DFT results

* cubic LaCoO3 (space group Pm-3m), at 2.5 GPa: LDA (remark: doubtful: the result may owe much to the strain of another method's geometry) mean density of states in a window of roughly ±0.2 eV centred on EF 0.866 states/eV per atom, spin polarisation of the electronic states near the Fermi level -80.52 %, highest spin magnetic moment among all atomic sites 1.284 μB
* α-NbPd3, +1.2% (100) biaxial strain: PBEsol mean density of states in a window of roughly ±0.2 eV centred on EF 0.470 states/eV per atom, Fermi velocity averaged over the Fermi surface 4.552 10⁵ m/s, energy difference ΔE with respect to the unstrained lattice 3.258 meV per atom, mean in-plane stress (negative in compression) 2.967 GPa
* F1 Na2 P1 (space group P-6m2, No. 187), at 5 GPa: MS2 mean density of states in a window of roughly ±0.2 eV centred on EF 0.136 states/eV per atom
* O5 Ru1 W1 (space group Amm2, No. 38): r2SCAN mean density of states in a window of roughly ±0.2 eV centred on EF 0.233 states/eV per atom
* Au1 Mn1 Sb1 (space group F-43m, No. 216): r2SCAN (remark: not the ground state) mean density of states in a window of roughly ±0.2 eV centred on EF 0.257 states/eV per atom, Fermi velocity averaged over the Fermi surface 5.425 10⁵ m/s, spin polarisation of the electronic states near the Fermi level -15.25 %, highest spin magnetic moment among all atomic sites 4.381 μB [expt.: ordered moment 4.2 μB (for Mn)]
* Nb2 Zr1 (space group Fd-3m, No. 227): WC mean density of states in a window of roughly ±0.2 eV centred on EF 1.786 states/eV per atom
* Pd2 S1 Se1 Te2 (space group Pm, No. 6): PBE mean density of states in a window of roughly ±0.2 eV centred on EF 0.421 states/eV per atom
* O2 Rh1, nanosheet, using the PtO2 cell parameters: rVV10 mean density of states in a window of roughly ±0.2 eV centred on EF 1.003 states/eV per atom
* L12 PtAu3, +0.5% axial strain in the [111] direction: RPBE (remark: doubtful: the k-mesh, or the interpolation on it, may be too coarse) mean density of states in a window of roughly ±0.2 eV centred on EF 0.468 states/eV per atom, Fermi velocity averaged over the Fermi surface 6.779 10⁵ m/s
* L12 TiZn3, +2% [110] uniaxial strain, lateral dimensions fixed: WC mean density of states in a window of roughly ±0.2 eV centred on EF 0.791 states/eV per atom, Fermi velocity averaged over the Fermi surface 3.489 10⁵ m/s
* ZrTaWSi6 (space group P2): RPBE mean density of states in a window of roughly ±0.2 eV centred on EF 0.306 states/eV per atom
* Mn1 N1 (space group P6_3mc, No. 186), +1% (0001) biaxial strain: PBEsol mean density of states in a window of roughly ±0.2 eV centred on EF 0.797 states/eV per atom, Fermi velocity averaged over the Fermi surface 2.865 10⁵ m/s, spin polarisation of the electronic states near the Fermi level -45.09 %, highest spin magnetic moment among all atomic sites 1.241 μB, energy difference ΔE with respect to the unstrained lattice 1.445 meV per atom, mean in-plane stress (negative in compression) 2.410 GPa [expt.: unstrained Mn1 N1 (theta-Mn1 N1, tetragonally distorted NaCl type, I4/mmm): ordered moment 3.3 μB (for Mn, 300 K, neutron powder diffraction)]
* Ni4 Si4 Ti1 Zr1 (space group Cmmm, No. 65): r2SCAN mean density of states in a window of roughly ±0.2 eV centred on EF 0.632 states/eV per atom
* Pt: TPSS mean density of states in a window of roughly ±0.2 eV centred on EF 1.825 states/eV per atom, Fermi velocity averaged over the Fermi surface 4.204 10⁵ m/s
* Ir1 Pt3 (space group P4/mmm, No. 123), sheared by +3.6% between the [100] and [001] axes: WC mean density of states in a window of roughly ±0.2 eV centred on EF 1.612 states/eV per atom, energy difference ΔE with respect to the unstrained lattice 7.114 meV per atom, shear stress 4.236 GPa
* Ge (space group Ia-3, No. 206), (110) biaxial strain, ε∥ = +3%, ε⊥ = 0: GFN1-xTB (tight binding) mean density of states in a window of roughly ±0.2 eV centred on EF 0.186 states/eV per atom, energy difference ΔE with respect to the unstrained lattice 16.37 meV per atom, mean in-plane stress (negative in compression) 3.382 GPa
* Al1 Ru2 Ti1 (space group P4/mmm, No. 123): PBEsol mean density of states in a window of roughly ±0.2 eV centred on EF 0.630 states/eV per atom, Fermi velocity averaged over the Fermi surface 3.850 10⁵ m/s, directionally averaged bare plasma frequency 5.138 eV, in-plane Drude plasma frequency 5.360 eV, unscreened plasma frequency along c 4.660 eV, directionally averaged resistivity–mean free path product 9.757 10⁻¹⁶ Ω m²
* bcc Li: PBEsol mean density of states in a window of roughly ±0.2 eV centred on EF 0.481 states/eV per atom, Fermi velocity averaged over the Fermi surface 8.371 10⁵ m/s, directionally averaged bare plasma frequency 6.708 eV, directionally averaged resistivity–mean free path product 9.449 10⁻¹⁶ Ω m² [expt.: plasma energy 6.4 eV (Drude fit to optical data)]
* C2 Ge2 Pb1 Si3 (space group P3m1, No. 156): GFN1-xTB (tight binding) mean density of states in a window of roughly ±0.2 eV centred on EF 0.208 states/eV per atom
* Al2 C2 Ti3 V1 (space group P3m1, No. 156), -1% (0001) biaxial strain: TPSS mean density of states in a window of roughly ±0.2 eV centred on EF 0.400 states/eV per atom
* B4 Co2 Cr1 Ni1 (space group Pm, No. 6): r2SCAN mean density of states in a window of roughly ±0.2 eV centred on EF 0.488 states/eV per atom
* O2 P2 Te1 (space group I4/mmm, No. 139): LDA mean density of states in a window of roughly ±0.2 eV centred on EF 0.228 states/eV per atom
* Fe6 Ni1 Pd1 (space group P4/mmm, No. 123), (001) biaxial strain, ε∥ = -4.5%, ε⊥ = 0: optB88-vdW mean density of states in a window of roughly ±0.2 eV centred on EF 1.249 states/eV per atom, spin polarisation of the electronic states near the Fermi level -25.02 %, highest spin magnetic moment among all atomic sites 2.362 μB
* LiNbSe3 (space group R-3c): PBE (remark: doubtful) mean density of states in a window of roughly ±0.2 eV centred on EF 0.172 states/eV per atom